When SiO2 (amorphous) is measured, the ionisation energy is 9.4 eV. PBE+D3(BJ) predicts that the alpha-quartz silica(0001) surface (5.5 Å slab) has an ionisation energy of 8.51 eV.

SevenNet-0 (machine-learned potential) predicts that the Nb5CN4(110) surface (I4/m) (19.7 Å slab) has a γ_surf of 1.00 J m-2.

DFT (PBEsol) predicts that Nb3WC4 (Pm-3m) has a formation energy per atom of -0.43 eV/atom.

DFT (r2SCAN) gives WTiO4 (Cmmm) a volume of 10.8 Å³/atom.

DFT (r2SCAN) predicts that the L21 FeRu2Si(110) surface (6.3 Å slab) has a net magnetization of 1.06 μB per atom.

DFT (r2SCAN) predicts that the lanthanum scandium germanide La3ScGe3 (P-6m2) (remark: doubtful) has a density of states N(E) averaged over approximately E_F ± 0.2 eV of 0.183 states/eV per atom.

PBE+D3(BJ) predicts that a 2D sheet of 1T-tin diselenide (P-3m1) (2-layer stack) has an avg. NN distance r_NN of 2.729 Å, an out-of-plane distance between the outermost atoms of 9.188 Å and a mean layer spacing of 5.993 Å.

DFT (r2SCAN) gives neutral interstitial C in dhcp palladium (P6_3/mmc) (supercell size: 36 atoms) a density of states N(E) averaged over approximately E_F ± 0.4 eV of 1.586 states/eV per atom.

HSE03 gives the indium gallium arsenide In2GaAs3 (I-4m2) a calculated direct band gap of 0.456 eV.

DFT (PBEsol) predicts that the tantalum tungsten molybdenum nitride TaWMo2N4 (P3m1) has a density of states N(E) averaged over approximately E_F ± 0.4 eV of 0.348 states/eV per atom.

DFT (PBEsol) gives the Zr3CN2(001) surface (Immm) (14.6 Å slab) a calculated energy band gap of 0.00 eV.

DFT (LDA) predicts that the (11-20) surface of PbCdSeTe (R3m) (6.4 Å film) (remark: doubtful: it includes the strain energy of another functional's geometry) has a γ_surf of 0.37 J m-2.

PBE+D3(BJ) predicts that a P-for-Se substitution in NbSSe (P-3m1) (substituted fraction x = 1/8) has a density of states N(E) averaged over approximately E_F ± 0.4 eV of 0.692 states/eV per atom.

hybrid DFT (HSE06) gives the (11-20) surface of CaMgTe2 (P3m1) (9.5 Å film) an ionisation energy of 6.01 eV.

DFT (r2SCAN) predicts that the diamond-cubic germanium(111) surface (H-passivated thin film, t = 10.0 Å) has an ionisation energy of 4.68 eV.

PBE+D3(BJ) gives AlGa2AsSb2 (I-4m2) a density of states N(E) averaged over approximately E_F ± 0.2 eV of 0.365 states/eV per atom.

MS2 predicts that the BAlAsBi(11-20) surface (R3m) (7.9 Å slab) (remark: doubtful: it includes the strain energy of another functional's geometry) has a γ_surf of 0.77 J m-2.

Measurements on GaS (2H hexagonal, P63/mmc) find a band gap of 2.7 eV (few layers, 5 layers, spectroscopic imaging ellipsometry). DFT (LDA) predicts that a 2D sheet of gallium(II) sulfide (GaS) (P6_3mc) (2-layer stack) has a calculated energy band gap of 1.95 eV.

DFT (PBE) predicts that a neutral vacant Si site (6-fold site) in Si2GeN4 (Imma) (28-atom supercell, elemental reference states) has a formation energy E_f of 8.11 eV.

DFT (r2SCAN) predicts that the YCN(010) surface (C2/m) (7.4 Å slab) has a calculated direct band gap of 0.579 eV.

DFT (PBE) predicts that Fe2CoPd intermetallic (P4/mmm) has a net magnetization of 1.93 μB per atom.

PBE+D3 predicts that a 2D sheet of ordered Mg0.5Zn0.5Br2 (P2/m) (1 monolayer) has a calculated energy band gap of 3.52 eV.

In experiments on undoped CdS (P63mc), the band gap is 2.4 eV (295 K). PBEsol+D3(BJ) gives an Al-for-Cd substitution in wurtzite cadmium sulfide (substituted fraction x = 1/18) a calculated width of the largest electronic gap close to E_F of 1.171 eV and a calculated occupied-unoccupied gap of 0.000 eV.

DFT (r2SCAN) gives a neutral vacant O site (3-fold site) in ordered Hf0.5Zr0.25Ti0.25O2 (I-42m) (24-atom supercell, elemental reference states) a formation energy E_f of 6.44 eV.